First-principles data

compound, symmetry, system, experiment, functional, remark, computed E_g [eV]
TiNb2Si2C5, P3m1, same cell size and shape as ZrNb2Si2C5, -, DFT (LDA), -, 0.00
Ta2NbV3AsP5, Cm, -, -, DFT-r2SCAN, -, 0.00
CuGaAl, F-43m, -, -, DFT-HSE06, -, 0.00
CsCu3S2, C2/m, -, -, BEEF-vdW, -, 0.71
MgZn3Se3Te, P3m1, (11-20) in-plane biaxial strain of +1%, -, DFT (LDA), -, 0.24
Ti2MoSi6, C222, same cell size and shape as W2MoSi6, -, mBEEF, -, 0.00
Ni2Se, Cmcm, -, -, DFT-HSE06, -, 0.00
MnFeGa2, Fm-3m, on the lattice of MnFeAl2, -, WC, -, 0.00
NbSe, P63/mmc, -, -, HISS, -, 0.00
cuprite (Cu2O), -, "biaxially strained by +3% in the (110) plane, cell otherwise fixed", "unstrained Cu2O (cuprite, Pn-3m): band gap = 2.0 eV", PBE0, -, 2.62
Ba2GaNbO6, Fm-3m, -, -, DFT-PBEsol, -, 3.36
Ge5SSe2Te2, R3m, -, -, HISS, doubtful: it relaxed to a cell whose proportions differ from the given one's by over 8%, 0.76
MgZnO2, P4/mmm, at 15 gigapascals, "MgZnO2 (alloy, P63mc): band gap = 4.5 eV (film)", DFT (LDA), -, 2.01
KCoSe2, R3m, -, -, SCAN, -, 1.04
Ti2S3Se, C2/m, same cell size and shape as Zr2S3Se, -, r2SCAN+D3(BJ), -, 0.62
ScInGa2N4, P2/m, uniaxial strain ε = +2% along [001], -, DFT-HSE06, -, 1.83
SrAl2Te4, Cccm, -, -, DFT-HSE06, -, 2.25
ZnInAlTe4, I-4, -, -, DFT (LDA), -, 0.97
La2NiZn, Fm-3m, -, -, DFT-HSE06, -, 0.00
Mg2C, Fm-3m, -, -, HISS, -, 1.75
SnSiS2Se2, C2, -, -, DFT-PBEsol, -, 1.59
antiperovskite Co3PdN, -, -, -, DFT-PBEsol, -, 0.00
Mg2Si, Fm-3m, uniaxial strain ε = -2.4% along [001], "unstrained Mg2Si (antifluorite, Fm-3m): band gap = 0.77 eV (0 K)", DFT-r2SCAN, -, 0.25
Ti3Ga, Cmcm, same cell size and shape as Ti3Si, -, DFT-HSE06, -, 0.00
KNaZn2As2, P-3m1, -, -, DFT-HSE06, -, 1.28
CuAlO2, Pna21, -, -, M06-SX, -, 2.47
ScInN2, P3m1, "ε = -4.5% along [1-100], all other strain components zero", -, DFT-HSE06, -, 2.49
Bi3Tl3Se2STe3, Cm, -, -, DFT-PBEsol, -, 0.22
ZrNiSb, P6_3mc, -, -, DFT-HSE06, -, 0.00
In2Al5As6Sb, R3m, -, -, DFT-HSE06, -, 0.35
ZrTiAu, Imma, -, -, HISS, -, 0.00
PbSn3Te3Se, Amm2, -, -, HISS, -, 0.27